First-principles data

Zr3Ru3VSi2 in P-62m by MACE-MPA-0 (machine-learned potential) -> volume 16 Å³/atom
triclinic WTaSi₄ in P-1, no. 2 by LDA -> volume 14 Å³/atom
orthorhombic Al₄NiIr₂Ru in Pmmm, no. 47 by GGA-PBEsol -> volume 13 Å³/atom
Ni in Fm-3m by GGA-PBEsol -> volume 10 Å³/atom [experimental value: volume = 10.94 Å³/atom (293 K, diffraction)]
Pt3Ge2 in Cmcm by GGA-PBEsol -> volume 16 Å³/atom [experimental value: Pt3Ge2 (Pnma): volume = 15.83 Å³/atom (diffraction)]
MoPAs in Cmc21 by PET-OMat-S (machine-learned potential) -> volume 16 Å³/atom
NiCuAl in P3m1 by EAM (force field) (remark: doubtful: it relaxed to a cell whose proportions differ from the given one's by over 8%) -> volume 13 Å³/atom
monoclinic Hg₃Cd₂ZnS₃Te₃ in Cm, no. 8 by PET-OMat-S+D3(BJ) (machine-learned potential) -> volume 29 Å³/atom
monoclinic Al₅Ni in C2/m, no. 12 by GGA-PBEsol -> volume 15 Å³/atom
monoclinic Mo₃Nb₂ZrC₆ in P2/m, no. 10 by GGA-PBEsol -> volume 11 Å³/atom
orthorhombic ScYBa₂Se₅ in Cmc2₁, no. 36 by r²SCAN -> volume 30 Å³/atom
monoclinic BiPd₃SbSe₂ in C2/m, no. 12 by GGA-PBE -> volume 22 Å³/atom
anhydrite (CaSO4) in Cmcm by LDA -> volume 12 Å³/atom [experimental value: volume = 12.76 Å³/atom (diffraction)]
tetragonal VF₂ in P4₂/mnm, no. 136 by PET-OMat-S (machine-learned potential) -> volume 13 Å³/atom [experimental value: volume = 12.44 Å³/atom (diffraction)]
tetragonal ZrHfN₂ in P4/mmm, no. 123 by PET-OMat-S (machine-learned potential) -> volume 12 Å³/atom
AlSb in F-43m by GGA-PBE -> volume 30 Å³/atom [experimental value: volume = 28.86 Å³/atom (diffraction)]
Cu4InGaAl2O8 in P2/m by MACE-MPA-0+D3(BJ) (machine-learned potential) -> volume 11 Å³/atom
Al5GaN6 in C2/m by GGA-PBEsol -> volume 8 Å³/atom
ZrNbC2 in R-3m by GGA-PBE -> volume 12 Å³/atom
Ta3ZrNb2Sn2 in Pmm2 by GGA-PBE -> volume 20 Å³/atom
rhombohedral Sb₂Se₃ by PBE+D4 -> volume 26 Å³/atom [experimental value: Sb2Se3 (Pnma): volume = 26.92 Å³/atom (diffraction)]
orthorhombic GeSi₃ in Pmn2₁, no. 31 by PET-OMAD-S (machine-learned potential) -> volume 21 Å³/atom
trigonal Hg₂SSe in P3m1, no. 156 by GGA-PBEsol -> volume 27 Å³/atom
monoclinic K₂H₄PN in Pm, no. 6 by MACE-MPA-0+D3(BJ) (machine-learned potential) -> volume 16 Å³/atom